Computed values

We ran PBEsol on a tetragonal PtFe₂Mn(100) slab (I4/mmm, tetragonal) (film thickness 5.4 Å) (remark: not the ground state) and found that its average nearest-neighbor distance is 2.483 angstrom, its separation of the film's two opposite outermost atomic planes is 3.706 angstrom and its shortest interatomic distance is 2.420 angstrom. We ran HSE06 on Fᵢ× in rhombohedral BSiPN₄ (R3, rhombohedral) (49-atom supercell, elemental reference states) (remark: doubtful: it includes the strain energy of another functional's geometry) and found that its formation enthalpy is -0.66 eV. When a (100)-oriented surface of orthorhombic ZnP₂ (zinc diphosphide) (Pna2₁, orthorhombic) (film thickness 9.2 Å) is calculated with HSE06, the calculated bandgap energy is 2.06 eV. When bulk ZnP2 (P43212) is measured, the band gap is 2.1 eV (single crystal, indirect gap). We ran AM05 on tetragonal CaSr₂ (I4/mmm, tetragonal) (remark: doubtful) and found that its Fermi velocity averaged over the Fermi surface is 3.095 10⁵ m/s. We ran HSE06 on Ag_Cu in orthorhombic CuZr₂P (Amm2, orthorhombic) (sublattice concentration 1/7) and found that its energy of substitution is 1.14 eV. When Al_Mg (site 2 of 4) in monoclinic Ag₄Mg₇Ca₃ (C2/m, monoclinic) (sublattice concentration 1/21) is calculated with r2SCAN+SOC (remark: doubtful: it includes the strain energy of another functional's geometry), the energy of substitution is -0.05 eV. When monoclinic VHf₂N₂ (C2/m, monoclinic) is calculated with SevenNet-0 (machine-learned potential), the shear modulus (VRH average) is 65.16 GPa, the aggregate Young's modulus Y (VRH) is 175.7 GPa, the frequency of the highest optical mode at Γ in the computed cell is 575.2 cm⁻¹, the Poisson's ratio (Voigt–Reuss–Hill average) is 0.348, the polycrystalline longitudinal sound velocity is 4.958 km/s and the speed of sound (shear waves, polycrystal) is 2.393 km/s. We ran r2SCAN on orthorhombic GaAlLiSc₂ (Pmc2₁, orthorhombic) and found that its formation energy per atom is -0.39 eV atom⁻¹. When Vac_Na× (4-fold site) in monoclinic Na₂HOBr (P2₁/m, monoclinic) (30-atom supercell, elemental reference states) is calculated with r2SCAN+D4 (remark: doubtful: it includes the strain energy of another functional's geometry), the formation enthalpy is 4.40 eV. When monoclinic ordered WSe₀.₂₅S₀.₅Te₁.₂₅ (Cm, monoclinic) is calculated with r2SCAN+rVV10, the atomic volume is 23.5 A^3/atom. We ran r2SCAN on Ge_As (site 6 of 6) in triclinic Al₂Ga₃InAs₆ (P1, triclinic) (sublattice concentration 1/12) and found that its energy of substitution is 1.88 eV. When N_S (next to 3 Ta) in trigonal Sn₃Ta₂S₂Se₈ (P3m1, trigonal) (sublattice concentration 1/6) is calculated with r2SCAN+D3(BJ), the D(E) averaged from about 0.4 eV below to about 0.4 eV above EF is 0.308 states/eV per atom. We ran HSE06 on La_Y (10-fold site) in monoclinic NiY₂Ge₆ (Pm, monoclinic) (sublattice concentration 1/8) and found that its energy of substitution is 0.07 eV. We ran r2SCAN on a (10-10) surface slab of AuCaSb (≈8-Å-thick layer) and found that its ionization potential (IP) is 4.39 eV. We ran HSE06 on a (001) film of Nb2Cu (about 9 Å thick) and found that its D(E) averaged from about 0.2 eV below to about 0.2 eV above EF is 0.762 states/eV per atom. When the (11-20) surface of LaCo2 (P6/mmm) (3.9 Å film) is calculated with PBEsol, the surface energy is 1.68 J m-2. We ran r2SCAN on tetragonal Zn₂Au₂Pt₃Pd (I4mm, tetragonal) and found that its formation energy per atom is -0.33 eV atom⁻¹. When a barytocalcite Ba₀.₅Ca₀.₅CO₃(010) slab (film thickness 10.4 Å) is calculated with PBEsol, the surface energy is 0.76 J m-2. We ran r2SCAN+SOC on a tetragonal Ti₅Te₄(110) slab (I4/m, tetragonal) (film thickness 21.4 Å) and found that its work function is 3.76 eV. When a neutral Ni vacancy (site 2 of 4) in Mg3HfNi8 (Cm) (36-atom cell, from the pure elements) is calculated with BEEF-vdW (remark: doubtful: it includes the strain energy of another functional's geometry), the formation enthalpy is 1.35 eV. We ran r2SCAN on a (11-20) surface slab of NbCaB₄ (≈8-Å-thick layer) and found that its work function is 3.48 eV. When a neutral Ni vacancy in NiAg2CuO4 (P2/m) (32-atom cell, from the pure elements) is calculated with r2SCAN, the formation enthalpy is 4.34 eV. When monoclinic Ag₂SeS₃Ta₂O₁₄ (Pm, monoclinic) is calculated with rev-vdW-DF2, the formation energy per atom is -1.61 eV atom⁻¹. We ran r2SCAN+rVV10 on Geᵢ× in monoclinic Ba₂GeO₂Te₂ (P2₁/m, monoclinic) (28-atom supercell, elemental reference states) and found that its formation enthalpy is 2.86 eV.